Compound & Symmetry & Case & Method & Remark & Calculated smallest direct gap [eV] & measured \\
\hline
green phase BaDy$_2$CuO$_5$ & - & - & r2SCAN+U & 4f levels left out & 2.15 & - \\
spinel Tm$_2$CdS$_4$ & - & - & rVV10 & 4f levels left out & 1.13 & optical gap = 2.4 eV (spinel, approximate, optical absorption) \\
Tl$_2$Hg$_3$S$_4$ & C2/c & geometry: r2SCAN-rVV10 & PBE0 & - & 3.02 & - \\
RbSc(SeO$_3$)$_2$ & P6$_3$mc & r2SCAN-optimized structure & DD-r2SCANH with spin-orbit coupling & - & 7.67 & optical gap = 4.9 eV (298 K, UV-vis diffuse reflectance) \\
zinc-blende AlAs & F-43m & on the r2SCAN structure & CAM-B3LYP & - & 5.41 & smallest direct gap = 3.02 eV (zincblende, 300 K, earlier measurement quoted from literature) \\
GGG garnet & - & - & optB88-vdW & - & 3.22 & band gap = 5.7 eV (garnet, 298 K) \\
orpiment (diarsenic trisulfide) & - & - & revPBE & it relaxed far from the starting structure & 2.48 & As2S3 (phase not stated): smallest direct gap = 2.9 eV (single crystal, 10 K, strong direct-transition edge, optical absorption) \\
double perovskite barium yttrium tantalate & Fm$\bar{3}$m & - & DFT-PBE & - & 3.46 & band gap = 4.6 eV (powder, diffuse reflectance) \\